{"compound": "V_O in amorphous In-Ga-O (In:Ga = 1:2 at. ratio)", "method": "r2SCAN", "remark": "a learned potential made the glass; not checked against measurements; the RPA puts such levels lower in energy", "standard deviation over samples of the +2/0 transition level, between each charge's most stable site [eV]": 0.09}
{"compound": "gaseous InCl2(Me-amd)⁻", "system": "doublet, anion of: dichloro(N,N'-dimethylacetamidinato)indium", "method": "ωB97X-D3(BJ)", "maximum Hirshfeld atomic spin population for Cl": 0.12, "Hirshfeld spin population on the N,N'-dimethylacetamidinato ligand": 0.13}
{"compound": "clean TiN(100) surface", "system": "surface Ti atom (bonded to 5 N and H; 0.1 Å below the adsorbate-free surface's top heavy atom) beside intact adsorbed Ta(NMe2)5, coverage 0.86 per nm²", "method": "PBEsol ΔSCF on r2SCAN+rVV10 geometries", "remark": "its lab check passed, but had no case like this; its calibration, in a metal, may not carry over", "binding energy of the Ti 2p3/2 photoemission line (zero at the Fermi level, calibrated using one measured line) [eV]": 454.74}
{"compound": "Si(nPr)(OMe)3 adsorbed on bare Co(0001)", "system": "coverage 0.68 per nm², intact", "method": "r2SCAN+rVV10", "remark": "this method missed its lab check", "adsorption energy E_ads (negative = exothermic) [eV]": -1.50}
{"compound": "OH-terminated amorphous Al₂O₃ (7.2 OH nm⁻²)", "system": "C atom (bonded to 3 H and Si; C-Si 1.85 Å) of intact adsorbed trimethyl(pyrrolidino)silane, coverage 0.90 per nm²", "method": "r2SCAN ΔSCF on r2SCAN+rVV10 geometries", "remark": "not checked against measurements; one small patch, and a learned potential made the glass; the surface is metastable, as it has a lower form; a bond of the surface opens", "core-level C 1s binding-energy shift (relative to C bonded to 3 H and Si in gaseous SiMe3(NC4H8)) [eV]": -0.21, "initial-state part of the C 1s shift (relative to C bonded to 3 H and Si in gaseous SiMe3(NC4H8)) [eV]": 0.75, "final-state (screening) part of the C 1s shift (relative to C bonded to 3 H and Si in gaseous SiMe3(NC4H8)) [eV]": -0.96}
{"compound": "4H-SiC(000-1) with single-bilayer steps and hydrogen passivation everywhere but the reaction site", "system": "reaction SiH2(g) → SiH2* (addition to dangling bonds; the Si atom bridges the two sites) at an atom of a step's edge and a top atom bonded to it (bare Si and bare C), 2.62 nm² cell", "method": "r2SCAN+rVV10", "interatomic distance of the newly created Si-Si bond in the reaction product [Å]": 2.27, "d(Si-C) of the new bond, product [Å]": 1.90}
{"compound": "free pair of neutral bromine and thallium atoms", "system": "lowest electronic state found, relative to the separate atoms", "method": "scalar-relativistic Hartree-Fock", "remark": "not checked against measurements; lacks spin-orbit coupling, which matters here", "pair interaction energy at an interatomic distance of 1.8 Å [eV]": 7.128, "pair interaction energy at an interatomic distance of 2 Å [eV]": 1.329, "pair interaction energy at an interatomic distance of 2.2 Å [eV]": -1.362}
{"compound": "Ag", "space_group": "Fm-3m", "system": "free-standing 1.23 nm thick (100) film, 6 atomic layers, 300 K, current along [001]", "method": "r2SCAN", "remark": "not checked against measurements", "G_ball/W (ΔE_F = -0.2 eV) [G₀/nm]": 12.7, "G_ball/W (ΔE_F = -0.1 eV) [G₀/nm]": 12.6, "G_ball/W (ΔE_F = +0.1 eV) [G₀/nm]": 12.7, "G_ball/W (ΔE_F = +0.2 eV) [G₀/nm]": 13.3}
{"compound": "paired La_Zr and V_O at the 180° DW on (010) in o-ZrO₂ (Pca2_1)", "system": "with the tetragonal pattern reversed and the polar layers in register, which is locally Pbca, charge +1, defect at (0, 0, 0) and (0.25, -0.25, 0.25) of the non-polar parent's cell, 3-fold O site, one defect per 54 Å² of wall", "method": "r2SCAN on r2SCAN+rVV10 geometries", "remark": "not checked against measurements; the defect's form is only metastable; uncorrected for its images' field, which can attract the wall", "binding energy of the defect to the domain wall, positive for attraction [eV]": 0.070, "absolute difference in defect energy between the two domains [eV]": 0.002}
{"compound": "AuIn₂", "space_group": "#225", "system": "r2SCAN structure", "method": "PBEsol", "ballistic conductance per unit area across the (001) plane [×10¹⁵ S/m²]": 0.646, "ballistic conductance per unit area across the (110) plane [×10¹⁵ S/m²]": 0.659, "ballistic conductance per unit area across the (111) plane [×10¹⁵ S/m²]": 0.681}
{"compound": "a 2-atom Ti cluster on monolayer WSe2", "system": "unreacted with the surface", "method": "HSE06+D3(BJ)//r2SCAN+rVV10", "remark": "the same calculation in r2SCAN+rVV10 missed its lab check", "energy of the heaped or upright form less the flat-lying form [eV]": 0.85}
{"compound": "H₂SO₄-induced rupture of the Zn–O bond of Zn(OH)(H₂O)₂–OZn(OH)(H₂O)₂ in aqueous medium (cluster representing an oxide of In, Ga, Zn or Sn, like IGZO or ITO)", "system": "3 further explicit waters, etchant at 1 mol/L, its parts already together, a path on which the metal first binds the new group", "method": "r2SCAN-D4/SMD//B3LYP-D4", "remark": "this method missed its lab check; the change with temperature is unreliable; the metal has fewer neighbors than in many solids, so may react far more easily than its film; the metal may hold too few waters; ωB97M-V's barriers on metals are below measured ones; forms with a further bridge, which can be much lower, were left out", "log10 k (Eyring, per bond, k in s⁻¹, 80 °C, 1 M preassociated etchant)": 7.7, "log10 k (Eyring, per bond, k in s⁻¹, 160 °C, 1 M preassociated etchant)": 8.6}
{"compound": "zinc-blende indium arsenide", "space_group": "#216", "system": "Ge_{In} defect, charge +1, no free-carrier scattering, 1e20 defects/cm³", "method": "r2SCAN + T-matrix and Boltzmann transport", "remark": "this method missed its lab check on dopants that give free carriers; the host's gap nearly or wholly closes in this functional", "lattice thermal conductivity κ_L at 300 K in the mass-only approximation for defect scattering [W/m-K]": 22.1}
{"compound": "bare (111)-oriented gold surface", "system": "ordered monolayer of the thiol C18H38S (R-SH → RS* + ½ H2, R = octadecyl), 5.49 molecules per nm², 2 per cell", "method": "r2SCAN+rVV10 on rev-vdW-DF2 geometries", "remark": "not checked against measurements; without the herringbone reconstruction", "work function of the bare surface [eV]": 5.28}
{"compound": "the reaction HCO* → CO* + H* on Al-terminated γ-TiAl(110)", "method": "r2SCAN+rVV10//rev-vdW-DF2", "remark": "the same calculation in rev-vdW-DF2 missed its lab check; the slab's lower magnetic state isn't used", "activation barrier relative to the adsorbed reactant [eV]": 0.55}
{"compound": "γ-zirconium monohydride", "space_group": "#131", "expt.": "a = 3.243, c = 4.948 Å (diffraction)", "method": "RPBE", "cell parameter a [Å]": 3.260, "lattice constant c [Å]": 5.032}